Simulation summary

Pd3IrY3 (3-2-12) in R-3
functional: r2SCAN
vacuum work function: 3.47 eV

Bi2TeO6 in P2_12_12_1
functional: r2SCAN with spin-orbit coupling
r2SCAN overall share of conduction-band-edge spins along a single axis: 100 %
valley splitting energy at the top of the valence band with the r2SCAN meta-GGA: 0.000 meV

beta-NbO5P in Pnma
functional: r2SCAN (on a learned potential's structures, which DFT didn't relax again where its forces were small, with any size correction from that potential's own relaxations)
3D O vacancy migration barrier: 2.38 eV

Sn3Au2RhNa3 (10-10) in P-62m, slab: large
functional: RPBE
remark: relaxed again to a volume 9% larger than its try's
H adsorption energy (RPBE): 0.03 eV
CH3 adsorption energy (RPBE): 0.90 eV
RPBE adsorption energy of H relative to that of CH3: -0.87 eV

Si5O(AsO4)6 in R-3
functional: r2SCAN+rVV10
electron effective mass for density of states calculations: 0.54 m₀
hole density-of-states effective mass: 6.93 m₀
minimum energy separation to the next conduction band for states near the CBM: 1.28 eV
electron effective mass in the lightest direction: 0.54 m₀
electron effective mass in the heaviest direction: 0.56 m₀
absolute CBM offset between spin channels: 0.00 eV

Ta8CuY4KCs2O28 in C2
functional: HSE06
heat of formation: -2.98 eV per atom

Zn3NiMo6N2 in P1
functional: r2SCAN
V/N: 12.8 Å^3/atom

Co8UO32S7 in Cmm2
functional: r2SCAN+U
magnetic moment per atom: 0.00 μB per atom

MgLi2Cs3PSeS in P4/nmm, start: r²SCAN
functional: G0W0@r2SCAN
smallest direct energy gap from single-shot GW with r²SCAN orbitals and eigenvalues: 2.68 eV
r2SCAN-based G0W0 direct–fundamental gap difference: 0.00 eV

Bi2Pd2Sr (001) in I4/mmm
functional: PBEsol
remark: perhaps lowered by a distortion
E_surf: 0.52 J/m²

Gd2O5 in C2/m
functional: r2SCAN+rVV10
V/N: 14.3 Å^3/atom

GaTeI in Pnma
functional: an optimally tuned hybrid with spin-orbit coupling
calculated energy gap: 2.72 eV

GdAsO4 in P2_1/c
functional: r2SCAN
remark: the magnetic order is undecided
maximum magnetic moment on an individual atom: 6.89 μB
saturation magnetic polarisation Js: 1.07 T
energy advantage of parallel spin alignment over the best alternative arrangement: 0.0 meV per magnetic atom

Au3Sm3Sb4 in I-43d
functional: r2SCAN
density: 10.16 g cm⁻³
formation energy ΔEcp relative to the most competing phases: -56 meV atom⁻¹

Ir2CaO4 in Fd-3m
functional: the study of doping limits (r2SCAN, against HSE06's band edges)
Fermi-level limit for hole doping, measured upward from the top of the valence band: -0.31 eV
n-type doping limit (E_CBM − EF): 2.63 eV

GaIr4Sc5 in Cmmm
functional: r2SCAN
density: 10.43 g cm⁻³
formation energy ΔEcp relative to the most competing phases: 2 meV atom⁻¹
cohesive energy Ec: 6.18 eV per atom
DOS(EF): 0.20 per eV per atom

monoclinic NiP2, compare: structure
functional: LDA against the same structure relaxed again
LDA energy relative to the lower-energy structure reported for its trial: 67 meV atom⁻¹

Ti7CaO6 in C2
functional: a learned potential, on a structure that the potential relaxed and DFT didn't
MLIP-relaxed volume (no DFT relaxation): 12.16 Å^3/atom
energy of formation ΔEf from a machine-learned interatomic potential at the geometry optimized with that potential rather than DFT: -2.390 eV per atom
ΔE_MLIP vs. competing phases (MLIP-relaxed, not DFT-relaxed): 102 meV atom⁻¹

AlBe2MgCuO5 (01-15) in R3m
functional: r2SCAN
remark: may be polar
E_surf: 1.41 J/m²

V2TeO7 in P212121
functional: r2SCAN
V/N: 17.1 Å^3/atom

AlIrV2O8 in C2/m
functional: r2SCAN+U
shear modulus μ: 61 GPa
Young's modulus of elasticity: 165 GPa

Au3Os4Ti2Hf4 in I4/mmm
functional: r2SCAN
V/N: 17.1 Å^3/atom

LiF, gap: HSE06, wavelength: 589, thickness: 500
functional: r2SCAN+rVV10 with independent particles and HSE06's gap, at 589 nm
n at 589 nm (for ħω < direct Eg): 1.39
optical birefringence at λ = 589 nm (provided ħω is below the direct bandgap): 0.000

W3ZrCs2O12 in P4_332
functional: HSE06
calculated energy gap: 4.48 eV
expt.: CsZr0.5W1.5O6 (alloy, Fd-3m): band gap = 3.5 eV (diffuse reflectance)